DFT results

compound & space group & system & theory & remark & formation energy [eV per atom] & measured \\
\hline
InGaAlN3 & P3m1 & - & PBEsol+D3(BJ) & doubtful: it includes the strain energy of another functional's geometry & -0.7 & - \\
cubic perovskite SnSrO$_{3}$ & - & - & DFT (PBE) & - & -2.2 & - \\
hexagonal TaBaS$_{3}$ & P6$_{3}$/mmc & - & DFT (PBEsol) & - & -1.6 & - \\
CsCl-type FeSi & - & - & DFT (PBE) & doubtful: it includes the strain energy of another functional's geometry & -0.5 & FeSi (P213): formation enthalpy = -19.2 kcal/mol (298 K, listed as formation energy) \\
trigonal AlGa$_{2}$Sb$_{3}$ & P3m1 & - & PET-MAD-S 1.6 (machine-learned potential) & - & -0.2 & - \\
WMoP3As & Cm & - & WC & doubtful: it includes the strain energy of another functional's geometry & -0.5 & - \\
BeAg2SiC2 & P-6m2 & - & rev-vdW-DF2 & - & 0.6 & - \\
Sr2NF & R-3m & - & MS2 & doubtful: it includes the strain energy of another functional's geometry & -1.8 & - \\
rhombohedral ordered ZnS$_{0.5}$Se$_{0.5}$ & R$\bar{3}$m & - & DFT (r2SCAN) & - & -0.6 & - \\
monoclinic MnLiS$_{2}$ & C2/m & - & MACE-MPA-0 (machine-learned potential) & not the ground state; doubtful & -0.9 & - \\
monoclinic TeMo$_{3}$O$_{12}$ & Pm & - & rev-vdW-DF2 & - & -1.7 & - \\
Pt3Pd5Si4 & P3m1 & - & DFT (PBE) & doubtful: it includes the strain energy of another functional's geometry & -0.6 & - \\
orthorhombic AlIn$_{2}$P$_{2}$Sb & Imm2 & - & DFT (r2SCAN) & - & -0.3 & - \\
Ga3AlSb4 & Cc & - & PBE+D3(BJ) & - & -0.1 & - \\
orthorhombic AlGaPSb & Pmm2 & - & PBE+D3 & - & -0.3 & - \\
Ca3BiTaO7 & I4mm & - & DFT-LDA & doubtful: it includes the strain energy of another functional's geometry & -2.7 & - \\
Sn2SSe3 & P-3m1 & P-3m1 order with 25% unlike pairs & PBE+D3(BJ) & - & -0.4 & - \\
trigonal GaInPAs & P3m1 & - & optB88-vdW & - & -0.3 & - \\
rhombohedral Nb$_{2}$Ta$_{2}$TiN$_{5}$ & R$\bar{3}$m & - & DFT (PBEsol) & - & -1.3 & - \\
hexagonal WSi$_{2}$ & - & - & SevenNet-0 (machine-learned potential) & - & -0.4 & WSi2 (I4/mmm): formation enthalpy = -94.1 kJ/mol (298 K) \\
trigonal AlGaAsSb & P3m1 & - & SevenNet-l3i5 (machine-learned potential) & - & -0.3 & - \\
Ga2PAs & P3m1 & P3m1 order with 17% unlike pairs & PET-MAD-S 1.6 (machine-learned potential) & - & -0.5 & - \\
cubic AlPtNb$_{6}$ & Pm$\bar{3}$ & - & DFT (PBE) & doubtful: it includes the strain energy of another functional's geometry & -0.3 & - \\
Si3P4 & P31c & - & r2SCAN+D3(BJ) & doubtful: it includes the strain energy of another functional's geometry & 0.0 & - \\
monoclinic ordered AlSe$_{0.875}$S$_{0.125}$ & Pm & - & DFT-LDA & - & -0.7 & - \\
alpha-Si3N4 & P31c & - & DFT (PBE) & doubtful: it includes the strain energy of another functional's geometry & -1.0 & formation enthalpy = -828.7 kJ/mol (powder, 298.15 K, fluorine combustion calorimetry) \\
orthorhombic PtIrMoW & Pmm2 & - & DFT (PBEsol) & - & -0.3 & - \\
orthorhombic CrCu$_{2}$Ba$_{2}$O$_{5}$ & Immm & - & PBE+U & - & -1.9 & - \\
trigonal Al$_{2}$Hf$_{4}$CO & P$\bar{3}$m1 & - & DFT (PBE) & doubtful: it includes the strain energy of another functional's geometry & -1.0 & - \\
orthorhombic V$_{3}$NbSi$_{4}$ & Pmmm & - & DFT-LDA & doubtful: it includes the strain energy of another functional's geometry & -0.4 & - \\
SbB5N6 & Amm2 & - & PET-OMat-S (machine-learned potential) & doubtful: it includes the strain energy of another functional's geometry & -0.4 & - \\
ZrTe2 & Cmce & - & DFT (PBE) & doubtful: it includes the strain energy of another functional's geometry & -0.9 & ZrTe2 (P-3m1): formation enthalpy = -294.1 kJ/mol (powder, 298.15 K, fluorine combustion calorimetry) \\